Calculated properties

ordered Al0.875Ga0.125P0.375As0.5Sb0.125 (Pm)
functional: PBEsol
enthalpy of formation: -0.4 eV/atom

BiAlZn2O6 (R3), -3% biaxial strain in the (11-20) plane, other dimensions held
functional: PBEsol
remark: doubtful
mean high-frequency relative permittivity: 5.641
n_avg (long-wavelength limit, mean over directions): 2.375

2H-silver aluminate, +3.38% shear strain between [11-20] and [0001]
functional: DSH
calculated min. direct gap: 4.614 eV

SnAu4Sb (C2/m)
functional: OFR2
enthalpy of formation: 0.0 eV/atom

hexagonal chromium disilicide, -1.5% biaxial strain in the (0001) plane
functional: SCAN
atomic volume: 11 A^3/atom
experimental value: unstrained CrSi2 (P6422): volume 12.02 Å³/atom (diffraction)

Na2CdSnCl6 (R3)
functional: PET-MAD-S 1.6 (machine-learned potential)
enthalpy of formation: -1.6 eV/atom

Fe7Pt (Im-3m)
functional: HSEsol
calculated Eg: 0.0 eV

MgSbSe2Br (C2/m)
functional: r2SCAN
calculated min. direct gap: 1.972 eV

InZnMo4C2 (P-6m2)
functional: r2SCAN
atomic volume: 14 A^3/atom

GaCsPH (P3m1)
functional: PET-MAD-S 1.6 (machine-learned potential)
atomic volume: 23 A^3/atom

ordered Cd0.5Hg0.25Zn0.25Te (P3m1), +6.75% shear strain between [0001] and [11-20]
functional: HISS
calculated min. direct gap: 1.279 eV
E(ε) − E(0): 7.115 meV per atom
shearing stress (τ): 1.014 GPa

InNiRuSc (F-43m)
functional: PBEsol
bulk elastic modulus: 155 GPa

yttrium pentaphosphide (P21/m), +0.8% uniaxial strain along [010]
functional: MACE-MPA-0 (machine-learned potential)
wavenumber of the lowest-lying optical phonon at the Brillouin zone centre (negative if imaginary): 88.78 cm-1

Al2Ga2In3As7 (I-4m2)
functional: vdW-DF-cx
calculated Eg: 0.3 eV

Ba2SeH2 (P-3m1), at 8 GPa
functional: PBEsol
remark: without LO-TO splitting
highest Γ-point phonon frequency: 857 cm-1

In2Al2NSb3 (R3m)
functional: PBEsol
atomic volume: 27 A^3/atom